Dy3Cu4Ge4 (Immm): theory against experiment

Volume. Calculations give 17.75 Å³/atom with DFT-PBE and 17.34 Å³/atom with DFT (r2SCAN). In the lab it is 17.48 Å³/atom (diffraction).